At the r²SCAN level, Ca3AsO [Pm-3m] shows an E_f of -1.78 eV per atom.
At the VASP (PBEsol) level, SnSe:Na ([Na] = 10^17 cm⁻³, growth temperature 490 °C, anion share 1) shows a log10 of the free hole concentration p in cm⁻³ of 20.08, an acceptor level above the valence band maximum of 0.00147 eV, a log10 of the compensating charge concentration in cm⁻³ of 13.33 and a solute supersaturation Δμ of -0.711 eV.
According to r²SCAN, ScNi [#221] has a magnetic moment per atom of 0.00 μB per atom.
At the GW (G0W0@r2SCAN) level, ZnBe₂O₃ [#36] shows a calculated band gap of 6.74 eV.
According to r2SCAN+rVV10, a (001)-oriented Ca₃La₈N₉H₂ surface [#12] has a surface energy of 0.85 J m-2.
At the PBE level, Li2PbSn [Fm-3m] shows a magnetic moment per atom of 0.00 μB per atom.
According to r²SCAN, beta-BaCu₂S₂ has an E_f of -1.11 eV per atom.
At the r²SCAN level, Na₃MoO₄Cl [#129] shows a magnetic moment per atom of 0.00 μB per atom.
At the r²SCAN level, Ba₂LaNbO₅(O₂) [#42] (no spin) shows a ρ_calc of 6.02 g/cm^3 and an energy of cohesion of 6.04 eV per atom.
According to r²SCAN, Si: silicon with 2 O and 1 S added, and 1 Si removed, in charge state +2, structure eaeafd has an energy relative to the starting structure of -1.60 eV.
At the r2SCAN+rVV10 level, perovskite potassium trifluoromagnesate [#221] shows a calculated direct band gap of 8.64 eV.
At the HSE06 level, ordered Cs₀.₂₅Rb₀.₇₅F [#221] shows a calculated band gap of 7.11 eV.
According to r²SCAN, Rh₃Te₄ [#12] has a ρ_calc of 8.75 g/cm^3, an energy above the convex hull of competing phases of -9 meV atom⁻¹, an energy of cohesion of 4.06 eV per atom and an electronic density of states at the Fermi level N(E_F) of 0.41 per eV per atom.
According to VASP (PBEsol with hybrid band edges), a crystal of ZnO with sodium doping of 10^18.3 per cm³, thermally annealed at 800 °C following 1000 °C growth at anion share 0.9 under hydrogen at 10^−0.5 bar (remark: hydrogen from H2 or its compound with the anion, whichever gives it the lower chemical potential) has an acceptor level above the valence band maximum of 0.579 eV.
According to r²SCAN, Sr₃H₄(BH₄)₂ [#71] has a magnetic moment per atom of 0.00 μB per atom.
At the r²SCAN level, a (001)-oriented LiPa₉ surface [#12] shows a work function of 3.04 eV.
According to VASP (PBEsol) with Borisov's relation, Cu–0.15% In with a grain size of 33 nm and Σ5(100) twist grain boundaries has a host diffusion activation energy Q_GB in the covered boundary of 1.12 eV, an in-grain solute concentration c_g of 0.002 at%, a ΔE_seg of -0.681 eV and a log10(lifetime in hrs) of 3.32.
According to HSE06, Sr2InO3Cl [P4/nmm] has a calculated band gap of 3.72 eV.
According to r2SCAN+rVV10, BaBiO₂I [#129] has an E_f of -1.88 eV per atom.
At the r2SCAN+D4 level, cadmium dichloride (CdCl₂) [#164] shows a mean atomic volume of 25.1 Å³ per atom. When CdCl2 (R-3m) is measured, the volume is 24.94 Å³/atom (diffraction).
At the VASP (PBEsol) level, CdTe:Li ([Li] = 10^17 cm⁻³, growth temperature 700 °C, anion share 1) shows a log10 of the free hole concentration p in cm⁻³ of 17.80, a log10 of the compensating charge concentration in cm⁻³ of 14.39, a log10 of the solubility limit in cm⁻³ of 20.90 and a solute supersaturation Δμ of -0.872 eV.
At the HSE06 level, LiMgI3 [P-31m] shows a calculated band gap of 4.26 eV.
At the r²SCAN level, TbNi₃CuIn [#160] shows a mean atomic volume of 14.5 Å³ per atom.
At the r²SCAN level, La₂HfSe₅ [#62] shows a mean atomic volume of 25.0 Å³ per atom.
According to r²SCAN, Zr3Nb2Ga4 [P63/mcm] has an E_f of -0.58 eV per atom.
According to r²SCAN, BaCu₂AsF [#166] has a magnetic moment per atom of 0.00 μB per atom.
According to r²SCAN, Li₂SO₄·H₂O [#4] has a mean atomic volume of 10.2 Å³ per atom. Measurements on it find a volume of 10.33 Å³/atom (diffraction).
According to r²SCAN, a (103)-oriented BaAl₂Sn₂ surface [#139] has a work function of 3.80 eV.
According to PBE, LuIn [#123] has a mean atomic volume of 25.2 Å³ per atom.
According to r²SCAN, Rb₂Na₅O₂Cl₃ [#139] has a mean atomic volume of 22.0 Å³ per atom.
According to r2SCAN+rVV10, against HSE06's band edges, the P_S defect in Rb₂BeS₂ [#72] has a donor level below the CBM of 2.94 eV, a height of the impurity acceptor level above the valence-band edge of 1.93 eV and a depth of the defect's deepest level from the nearer band edge of 1.93 eV.
According to r2SCAN+rVV10, CuAlSiTe₄ [#82] has an energy above the convex hull of competing phases of 2 meV atom⁻¹ and an energy of cohesion of 3.51 eV per atom.